formula	space group	case	measured	functional	remark	result
Ni3Sb	P6_3/mmc	at 5 GPa	Ni3Sb (Pmmn) at ambient pressure: volume = 13.02 Å³/atom (diffraction)	MS1	-	volume 12.1 Å³/atom
C24H12B2N4S4	P-1	at 2 GPa	C24H12B2N4S4 (P-1) at ambient pressure: volume = 12.65 Å³/atom (173 K, diffraction)	vdW-DF3-opt1	-	volume 10.5 Å³/atom
LiIn2Se3I	Cm	-	-	HSE06	-	mean electron mass 0.24 m_e
Fe3Co4Ge	P4/mmm	-	-	PET-OMat-S (machine-learned potential)	-	lowest optical phonon at the zone centre (negative if imaginary) 124.1 cm⁻¹
C17H13F3O5S	P-1	at 0.5 GPa	-	DD-r2SCANH	-	theoretical band gap 3.45 eV
TaP	Fm-3m	-	TaP (I41md): band gap = 0 eV (metallic, no gap)	AM05+SOC	-	theoretical band gap 0.00 eV
In2Ga2B4AsP7	P1	17% unlike-species pairs, P1 ordering	-	evGW@r2SCAN	doubtful: a label or description may not fit the structure that was computed	theoretical band gap 1.03 eV
IrAgS4	P2/m	-	-	PET-MAD-S 1.6 (machine-learned potential)	-	energy of formation -0.27 eV/atom
CdGa3	Cmmm	-	-	r²SCAN	doubtful	mean Fermi velocity 12.05 10⁵ m/s
Ru9Pt	P-6m2	-	-	BEEF-vdW	-	volume 14.1 Å³/atom
Cs2PbTe2	Ibam	ε_biax = +1.2% in the (001) plane	-	HSE06	-	theoretical smallest direct gap 2.099 eV; energy relative to the unstrained cell 1.081 meV/atom; mean in-plane stress, positive in tension 0.277 GPa
β-KrF2	-	at 2 GPa	-	HSE06+D3	-	volume 18.6 Å³/atom
LiNbO3-type LiTaO3	-	+2% uniaxial deformation along [1-100]	-	r²SCAN	doubtful	hole mass (harmonic mean over directions) 2.071 m_e
Cr2FeNi3	P4/mmm	-	-	PBEsol	-	shear modulus (Hill average) 117.0 GPa; Young's modulus (Hill average) 302.7 GPa; elastic constant C11 486.2 GPa; elastic constant C12 52.75 GPa; elastic constant C13 185.6 GPa; elastic constant C33 376.1 GPa
alpha-MoO3	Pnma	(010) plane strained biaxially by +2.4%, remaining dimensions unchanged	-	r2SCAN+rVV10	-	mean distance to the nearest neighbour 1.759 Å; shortest distance from O to its first shell of neighbours 1.675 Å; longest distance from O to its first shell of neighbours 1.948 Å
orthorhombic Bi2Se3	-	ε_biax = +1.5% in the (001) plane	unstrained Bi2Se3 (tetradymite, R-3m): band gap = 0.27 eV (298 K)	evGW0@r2SCAN	doubtful: the step to a band edge, which was taken from another method's bands, may not hold here	theoretical smallest direct gap 1.415 eV
InAlNSb	P3m1	-	-	LDA	-	density of states within about 0.2 eV of the Fermi level 0.229 states/eV per atom
In2SbAs	P-6m2	-	-	SevenNet-l3i5 (machine-learned potential)	-	energy of formation 0.02 eV/atom
Mg4PdHg2	R-3m	-	-	HISS	-	density of states within about 0.2 eV of the Fermi level 0.268 states/eV per atom
FeIrPtGa	F-43m	-	-	PBEsol+SOC	-	density of states within about 0.2 eV of the Fermi level 1.065 states/eV per atom; largest spin moment on one atom 2.973 μB; largest orbital moment on one atom, in size 0.049 μB
Co2Ag3Ir3	Amm2	-	-	HSE06	-	net moment 0.94 μB/atom
Nb2PtCo3	R-3m	+1% uniaxial deformation along [1-100]	-	MACE-MPA-0 (machine-learned potential)	-	volume 13.8 Å³/atom
CaCoS2O8	C2/m	+0.5% uniaxial deformation along [100]	-	HSE06	-	volume 12.6 Å³/atom
Ta2ZnC	R-3m	-	-	RPA@r2SCAN	-	energy of formation -0.42 eV/atom
Mn2Pt5Co	P3m1	ε_biax = +1.5% in the (0001) plane	-	PBEsol	-	density of states within about 0.2 eV of the Fermi level 1.218 states/eV per atom; spin polarisation near the Fermi level 24.17 %; largest spin moment on one atom 3.609 μB; energy relative to the unstrained cell 6.521 meV/atom; mean in-plane stress, positive in tension 4.750 GPa
NaN3	C2/m	-	-	PBEsol+D3(BJ)	-	theoretical band gap 3.97 eV
YSc2Pd3	P4/mmm	(001) plane strained biaxially by +1.6%, remaining dimensions unchanged	-	PET-MAD-S 1.6 (machine-learned potential)	-	energy relative to the unstrained cell 5.904 meV/atom; mean in-plane stress, positive in tension 2.996 GPa
Mo4Co2CuNi	Pmm2	-	-	r²SCAN	-	density of states within about 0.4 eV of the Fermi level 0.787 states/eV per atom
InGa3PBi3	Pmm2	-	-	PBEsol	-	theoretical band gap 0.00 eV
InSe	C2/m	ε_biax = -1% in the (100) plane	-	optPBE-vdW	-	volume 28.4 Å³/atom
BaPbHf2O6	Pmm2	+2.25% shear strain between [001] and [010]	-	r²SCAN	-	theoretical smallest direct gap 4.260 eV
Fe2WCSn	P4/mmm	+2% biaxial strain in the (001) plane, other dimensions held	-	LDA	-	density of states within about 0.2 eV of the Fermi level 0.759 states/eV per atom; spin polarisation near the Fermi level -35.67 %; largest spin moment on one atom 1.600 μB; orbital moment of the most magnetic element 0.082 μB; energy relative to the unstrained cell 11.62 meV/atom; mean in-plane stress, positive in tension 8.587 GPa